Computed values

crystal, space group, system, lab value, theory, remark, V/N [Å³ per atom]
NaHF2, R-3m, -, volume 11.98 Å³/atom (diffraction), DFT-LDA, -, 10.9
As₂In₄NP, No. 160, uniaxial strain ε = -1% along [11̄00], -, GFN1-xTB (tight binding), -, 24.4
Pt2Mo-type Ni₂V, -, -, volume 11.57 Å³/atom (diffraction), GGA-PBEsol, -, 11.0
Al₂Se₄Te, No. 87, -, -, PET-OMAD-S (machine-learned potential), -, 25.0
Cl₄MoOTl, No. 5, -0.75% biaxial strain parallel to (100), -, vdW-DF-C09, -, 21.7
AlAsBa₂O₆, No. 225, -, -, HSE, -, 11.7
In2C3N6, C2/m, -3% uniaxial strain along [100], -, HSE, -, 11.6
ordered Mg₀.₄Cd₀.₂Zn₀.₄Se, No. 119, -, -, OFR2, -, 24.8
ε-Au₃In, -, -1.5% biaxial strain parallel to (001), unstrained Au3In (Pmmn): volume 17.98 Å³/atom (diffraction), r²SCAN, -, 18.2
AsGa, No. 107, -, AsGa (F-43m): volume 22.59 Å³/atom (diffraction), GAM, -, 22.4
Li₇O₆Ta, No. 146, -2.4% biaxial strain parallel to (0001), -, DFT-LDA, -, 8.7
BBi₅Ga₃In, No. 160, -, -, r²SCAN+SOC, -, 31.4
CrMo₂Pt₆Zn₃, No. 65, -, -, r²SCAN, not the ground state, 14.6
TiAs2O6F2, P-3m1, -, -, DFT-LDA, doubtful: it relaxed to a cell whose proportions differ from the given one's by over 8%, 12.6
AgTi₃, No. 123, -, volume 17.31 Å³/atom (diffraction), rMS-RPBEl, -, 17.3
BaLaO₆Zr₂, No. 123, -, -, MACE-MPA-0 (machine-learned potential), -, 14.9